Computed values

[PBEsol] B20-type MnGe, +0.75% (001) biaxial strain: average volume per atom = 13.0 Å³/atom
[MACE-MPA-0 (machine-learned potential)] Sr3Sb4 (space group Fdd2): Voigt–Reuss–Hill shear modulus = 13.77 GPa, Young's modulus E in the Hill approximation = 35.72 GPa, Poisson's ratio (Hill) = 0.297, polycrystalline P-wave velocity = 3.068 km/s, isotropic aggregate VS = 1.648 km/s, elastic Debye temperature θD = 167.3 K
[PBEsol] TiAl3-type TaGa₃, under an applied pressure of 3 GPa: average volume per atom = 15.2 Å³/atom; vs measured: TaGa3 (I4/mmm) at ambient pressure: volume = 16.05 Å³/atom (diffraction)
[optB86b-vdW] t-Te: calculated direct gap Eg,dir = 0.173 eV; vs measured: band gap = 0.33 eV
[PBEsol] tetragonal MnFeAl₂Sn₂ (space group P4̄m2), -2.4% (001) biaxial strain: unit-cell edge length a = 3.980 Å, cell parameter along the c axis = 6.072 Å, theoretical density = 6.942 g cm⁻³, mean distance to the closest neighbouring atom = 2.562 Å, shortest Sn–neighbor distance in the first coordination shell = 2.685 Å, largest Sn–ligand distance in the first coordination shell = 3.317 Å
[PBEsol] LaOBiS₂, 2D form, strained +1% along both in-plane axes: valence band maximum below the vacuum level = 5.39 eV
[r2SCAN] tetragonal CsLiTeO₄ (space group I4̄): average volume per atom = 20.4 Å³/atom
[RPBE] CoCu (space group P-6m2), +2% uniaxial strain along [11-20]: near-Fermi-level density of states (DOS, window half-width ≈ 0.2 eV) = 0.941 states/eV per atom, mean carrier speed at the Fermi energy = 3.332 10⁵ m/s, spin polarisation near the Fermi level = -65.32 %, highest spin moment of any atom = 1.684 μB, E(ε) − E(0) = 2.201 meV atom⁻¹, uniaxial stress (tension positive) = 2.857 GPa
[SCAN] orthorhombic PtNiSi₂ (space group Pmc2₁), +2.4% uniaxial deformation along [010]: near-Fermi-level density of states (DOS, window half-width ≈ 0.2 eV) = 0.268 states/eV per atom
[PBEsol] Sc2GeSiO7 (space group C2/m), C2/m order with 100% unlike pairs: theoretical density = 3.820 g cm⁻³, mean distance to the closest neighbouring atom = 1.757 Å, unit-cell edge length a = 10.39 Å, b-axis length = 8.622 Å, cell parameter along the c axis = 6.486 Å, ∠(a, c) of the conventional cell = 115.1 °
[PBEsol] tetragonal KLiSe (space group P4/nmm), +1.6% uniaxial deformation along [100]: calculated energy gap = 2.55 eV
[PBE] Cs2ClBr (space group C2/m), +1.6% biaxial strain in the (001) plane, other dimensions held: calculated direct gap Eg,dir = 4.348 eV
[PBE+U] Li5Zr2Co3O10 (space group P1): ΔEf = -2.42 eV/atom
[PBEsol] TiMoAl6 (space group P4/mmm): theoretical density = 4.209 g cm⁻³, mean distance to the closest neighbouring atom = 2.677 Å, unit-cell edge length a = 3.785 Å, cell parameter along the c axis = 8.417 Å, ⟨dNN⟩ (Mo site, 12-fold coordination) = 2.785 Å
[MACE-MPA-0 (machine-learned potential)] orthorhombic TiWO₅ (space group Amm2) (remark: without LO-TO splitting): highest-frequency Γ mode without LO–TO splitting = 800 1/cm
[r2SCAN] cubic Na₃TaSe₄ (space group I4̄3m) (remark: without LO-TO splitting): highest-frequency Γ mode without LO–TO splitting = 268 1/cm
[PET-OMat-S (machine-learned potential)] trigonal PbSi₂ (space group P3m1): average volume per atom = 27.0 Å³/atom
[LDA] nickeline (NiAs), under an applied pressure of 15 GPa: near-Fermi-level density of states (DOS, window half-width ≈ 0.2 eV) = 0.450 states/eV per atom, mean carrier speed at the Fermi energy = 6.162 10⁵ m/s
[HSE06] trigonal HgMg₅Se₂Te₄ (space group P3m1): calculated direct gap Eg,dir = 1.404 eV
[revTPSS] trigonal HfTaMoC₃ (space group P3̄m1): near-Fermi-level density of states (DOS, window half-width ≈ 0.4 eV) = 0.350 states/eV per atom
[PBE] monoclinic GeCO₄ (space group C2): shortest Ge–neighbor distance in the first coordination shell = 1.753 Å, largest Ge–ligand distance in the first coordination shell = 1.809 Å
[HSE06@PBE] orthorhombic AlGaB₂N₄ (space group Amm2): calculated direct gap Eg,dir = 4.556 eV
[PBEsol] rhombohedral HgZnSe₂ (space group R3̄m): near-Fermi-level density of states (DOS, window half-width ≈ 0.2 eV) = 0.416 states/eV per atom
[PBEsol] tetragonal YLi₂B₂C (space group I4/mmm): average volume per atom = 12.5 Å³/atom
[HSE06@PBE] AsGaY2N4 (space group Pm): calculated direct gap Eg,dir = 1.304 eV
[B3LYP] trigonal LiMgAlF₆ (space group P3̄1c): calculated energy gap = 10.16 eV
[MS2] Sn3Ge3N8 (space group R-3m): effective mass of electrons = 0.13 m_0
[PBE] CuZnSe2 (space group Pmc21): near-Fermi-level density of states (DOS, window half-width ≈ 0.2 eV) = 0.645 states/eV per atom
[LDA] orthorhombic Mo₂C, under an applied pressure of 7.5 GPa: unit-cell edge length a = 4.658 Å, b-axis length = 5.922 Å, cell parameter along the c axis = 5.111 Å, theoretical density = 9.607 g cm⁻³, mean distance to the closest neighbouring atom = 2.063 Å, shortest C–neighbor distance in the first coordination shell = 2.063 Å; vs measured: Mo2C (Pbcn): a = 4.737, b = 6.032, c = 5.202 Å (powder XRD, on the paper's own axes); Mo2C (orthorhombic, Pbcn) at ambient pressure: density = 9.06 g/cm³ (X-ray density)
[PBE] monoclinic LiPS₃ (space group C2/m), -1% uniaxial deformation along [010]: largest P–ligand distance in the first coordination shell = 2.155 Å, mean transverse strain ε_trans = 0.287 %
[PBEsol] orthorhombic Mg₂Nb (space group Fddd): near-Fermi-level density of states (DOS, window half-width ≈ 0.4 eV) = 0.798 states/eV per atom
[PBE+D3(BJ)] monoclinic BiVS₄ (space group P2/m), +3% (100) biaxial strain: average volume per atom = 20.9 Å³/atom